First-principles data

When Mg2HgZn2S5 (R3m) (keeping the Mg2HgZn2Se5 lattice) is calculated with HSEsol, the computed Eg^dir is 1.605 eV.
When MgRh2NiC (P4/mmm) ((110) biaxial strain, ε = -1.6%) is calculated with MACE-MPA-0 (machine-learned potential), the V/N is 12.2 Å^3/atom.
When Ga2B2P3Sb (R3m) is calculated with HISS, the computed bandgap is 1.54 eV.
When LiO8 (P-1) is calculated with rVV10, the E_f is -0.44 eV atom⁻¹.
When NaGeSb (P63mc) is calculated with DFT-r2SCAN (remark: doubtful: the gap is so narrow that the bands may be inverted), the average electron effective mass is 0.24 m₀.
We ran DFT-PBEsol on BaPd (P6_3/mmc) and found that its V/N is 29.6 Å^3/atom.
When Mo (Im-3m) ((111) biaxial strain, ε = -0.8%) is calculated with DFT-HSE06, the density of states N(E) averaged over approximately EF ± 0.2 eV is 0.441 states/eV per atom and the Fermi-surface average of vF is 9.792 10⁵ m/s.
When Ta2Li (P2_1/m) is calculated with DFT-PBEsol (remark: without LO-TO splitting), the highest-frequency Γ mode without LO–TO splitting is 390 cm⁻¹.
When Ir4Co (R-3m) is calculated with r2SCAN-L, the magnetization M is 0.36 Bohr magnetons per atom.
We ran DFT-PBEsol on Li3NbS3Te (R3m) and found that its lowest zone-centre optic mode frequency (negative when imaginary) is 55.19 cm⁻¹, its ⟨ε∞⟩ is 3.627, its long-wavelength refractive index n∞ averaged over polarisation directions is 1.905 and its birefringence n∥ − n⊥ relative to the optic axis is 0.105.
We ran N12 on FePdPt2 (P4/mmm) (-1.5% strain applied along the [110] axis) and found that its computed bandgap is 0.00 eV.
We ran DFT-HSE06 on Ti2HgI2Br2 (C2/m) (remark: doubtful: it relaxed to a cell whose proportions differ from the given one's by over 8%) and found that its V/N is 33.8 Å^3/atom.
We ran rev-vdW-DF2 on VRuPtAu (Pmmm) and found that its computed bandgap is 0.00 eV.
When NaRuF6 (R-3) is calculated with DFT-r2SCAN (remark: doubtful), the V/N is 14.6 Å^3/atom.
When chalcopyrite ZnGeP2 (I-42d) ((110) biaxial strain, ε = +1%) is calculated with vdW-DF2, the V/N is 22.5 Å^3/atom. Experimentally, unstrained ZnGeP2 (I-42d) has a volume of 20.05 Å³/atom (diffraction).
When Au4Cd2Sn3BiSb2 (I-42m) is calculated with DFT-r2SCAN, the density ρ is 10.02 g/cm^3, the average nearest-neighbor distance ⟨dNN⟩ is 2.867 Å, the length of lattice vector a is 6.706 Å, the c is 13.43 Å and the ⟨dNN⟩ (Cd site, 4-fold coordination) is 2.854 Å.